crystal	symmetry	system	experiment	method	remark	result
hexagonal CoMnP	P-62m, hexagonal	-	-	PBE	-	density of states within about 0.2 eV of the Fermi level 0.534 states/eV per atom; spin polarisation near the Fermi level -51.10 %; largest spin moment on one atom 2.691 μB
cubic Laves phase Ni2La	-	+1.5% biaxial strain in the (111) plane	-	PBEsol	-	density of states within about 0.2 eV of the Fermi level 0.589 states/eV per atom; energy relative to the unstrained cell 3.562 meV/atom; mean in-plane stress, positive in tension 2.335 GPa
rocksalt chromium mononitride	-	-	ordered moment = 2.4 μB (for Cr, in the orthorhombic phase below the Néel point, by neutron diffraction)	PBEsol	not the ground state	density of states within about 0.2 eV of the Fermi level 1.182 states/eV per atom; mean Fermi velocity 2.459 10⁵ m/s; spin polarisation near the Fermi level 57.41 %; largest spin moment on one atom 1.801 μB
CdTl2SnSb4	Cm	-	-	PBE	doubtful	density of states within about 0.2 eV of the Fermi level 0.087 states/eV per atom
tetragonal CuCo	P4/nmm, tetragonal	-	-	AM05	-	density of states within about 0.2 eV of the Fermi level 0.952 states/eV per atom; mean Fermi velocity 3.105 10⁵ m/s; spin polarisation near the Fermi level -60.69 %; largest spin moment on one atom 1.540 μB
cubic titanium monosilicide	Fm-3m, cubic	-	-	PBE	-	density of states within about 0.2 eV of the Fermi level 0.294 states/eV per atom; mean Fermi velocity 3.491 10⁵ m/s
orthorhombic MoCr3N2	Imm2, orthorhombic	-	-	LDA	-	density of states within about 0.2 eV of the Fermi level 0.728 states/eV per atom
orthorhombic CrMo2TiB4	Amm2, orthorhombic	+1% biaxial strain in the (100) plane	-	PBE	-	density of states within about 0.2 eV of the Fermi level 0.531 states/eV per atom; spin polarisation near the Fermi level 9.12 %; largest spin moment on one atom 0.511 μB; energy relative to the unstrained cell 3.503 meV/atom; mean in-plane stress, positive in tension 5.686 GPa
tetragonal ordered Sn0.25Ge0.75	P-4m2, tetragonal	-	-	revPBE	-	density of states within about 0.2 eV of the Fermi level 0.067 states/eV per atom
monoclinic Sn2Cu3Ag3	Pm, monoclinic	+1.5% shear strain between [010] and [100]	-	PBEsol	-	density of states within about 0.2 eV of the Fermi level 0.288 states/eV per atom; energy relative to the unstrained cell 0.435 meV/atom; shear stress 0.580 GPa
Ni3Al	Fm-3m	at 3 GPa	-	LAK	-	density of states within about 0.2 eV of the Fermi level 0.711 states/eV per atom; mean Fermi velocity 3.043 10⁵ m/s
orthorhombic AlIn3N3Sb	Pmm2, orthorhombic	+2.4% shear strain between [100] and [001]	-	PBEsol	-	density of states within about 0.2 eV of the Fermi level 0.160 states/eV per atom; energy relative to the unstrained cell 1.516 meV/atom; shear stress 1.135 GPa
rhombohedral Al2Cu2Ag	R3m, rhombohedral	-	-	vdW-DF-cx	-	density of states within about 0.2 eV of the Fermi level 0.290 states/eV per atom
rhombohedral Mo2PSe2	R-3m, rhombohedral	-	-	LDA	-	density of states within about 0.2 eV of the Fermi level 0.824 states/eV per atom
tetragonal W4BS	I-4m2, tetragonal	-	-	PBEsol	-	density of states within about 0.2 eV of the Fermi level 0.633 states/eV per atom
monoclinic CoTi3Si3Ge	Pm, monoclinic	-	-	PBEsol	-	density of states within about 0.2 eV of the Fermi level 0.613 states/eV per atom
orthorhombic Sn2Si3CGe4	Imm2, orthorhombic	-1% biaxial strain in the (001) plane	-	vdW-DF	-	density of states within about 0.2 eV of the Fermi level 0.100 states/eV per atom; energy relative to the unstrained cell 1.654 meV/atom; mean in-plane stress, positive in tension -1.130 GPa
orthorhombic IrPdSi	Amm2, orthorhombic	on the lattice of PdNiSi	-	r2SCAN+rVV10	-	density of states within about 0.2 eV of the Fermi level 0.478 states/eV per atom
CsCl-type lithium auride	Pm-3m, cubic	+1.5% shear strain between [001] and [110]	-	PBE+D3(BJ)	-	density of states within about 0.2 eV of the Fermi level 0.265 states/eV per atom; energy relative to the unstrained cell 0.564 meV/atom; shear stress 0.818 GPa
PbLaAl2O6	R32	-	-	PBEsol	-	density of states within about 0.2 eV of the Fermi level 0.240 states/eV per atom
fluorite-type lutetium dihydride	Fm-3m, cubic	-	-	WC	-	density of states within about 0.2 eV of the Fermi level 0.193 states/eV per atom; mean Fermi velocity 7.167 10⁵ m/s; Drude plasma energy (mean over directions) 5.116 eV; resistivity times mean free path, ρλ (mean over directions) 13.77 10⁻¹⁶ Ω m²
hexagonal ordered Co2In0.5Ga0.5	P-6m2, hexagonal	-	-	PBE	-	density of states within about 0.2 eV of the Fermi level 1.655 states/eV per atom; spin polarisation near the Fermi level -64.28 %; largest spin moment on one atom 1.306 μB
B2 ScAl	Pm-3m	+2.4% biaxial strain in the (001) plane, other dimensions held	-	r2SCAN	-	density of states within about 0.2 eV of the Fermi level 0.412 states/eV per atom; mean Fermi velocity 4.992 10⁵ m/s; energy relative to the unstrained cell 10.96 meV/atom; mean in-plane stress, positive in tension 3.656 GPa
trigonal Ta2Mo	P-3m1, trigonal	-	-	PBE	-	density of states within about 0.2 eV of the Fermi level 0.965 states/eV per atom; shear modulus (Hill average) 62.07 GPa; Young's modulus (Hill average) 170.1 GPa; elastic constant C11 298.9 GPa; elastic constant C12 187.2 GPa; elastic constant C13 182.3 GPa
cubic SnAg	Pm-3m, cubic	on the lattice of AgPb	-	vdW-DF-C09	-	density of states within about 0.2 eV of the Fermi level 0.372 states/eV per atom; mean Fermi velocity 11.50 10⁵ m/s; elastic constant C11 52.04 GPa; elastic constant C12 55.60 GPa
Pt6GeSi2	P-62m	+2% biaxial strain in the (0001) plane	-	AM05	-	density of states within about 0.2 eV of the Fermi level 0.205 states/eV per atom
hexagonal AlAg	P-6m2, hexagonal	-1.6% biaxial strain in the (0001) plane	-	LDA	-	density of states within about 0.2 eV of the Fermi level 0.229 states/eV per atom; mean Fermi velocity 9.811 10⁵ m/s; mean in-plane stress, positive in tension -2.866 GPa
orthorhombic calcium iridate	Cmcm, orthorhombic	-0.8% biaxial strain in the (001) plane	-	PW91	-	density of states within about 0.2 eV of the Fermi level 0.619 states/eV per atom
rock-salt TiN	Fm-3m	-	-	PBE+SOC	-	density of states within about 0.2 eV of the Fermi level 0.407 states/eV per atom; mean Fermi velocity 7.236 10⁵ m/s
body-centered cubic nickel	-	-	Ni (Fm-3m): ordered moment = 0.62 μB (for Ni, neutron scattering)	LDA	-	density of states within about 0.2 eV of the Fermi level 1.746 states/eV per atom; mean Fermi velocity 2.681 10⁵ m/s; spin polarisation near the Fermi level -46.03 %; largest spin moment on one atom 0.479 μB; energy relative to the fcc structure 109.7 meV/atom
orthorhombic NbWO4	Cmmm, orthorhombic	on the lattice of WVO4	-	PBE	-	density of states within about 0.2 eV of the Fermi level 0.503 states/eV per atom
cubic SnNi2Mo	Fm-3m, cubic	-	-	LDA (VWN)	-	density of states within about 0.2 eV of the Fermi level 1.304 states/eV per atom; mean Fermi velocity 2.217 10⁵ m/s; spin polarisation near the Fermi level 20.07 %; largest spin moment on one atom 0.401 μB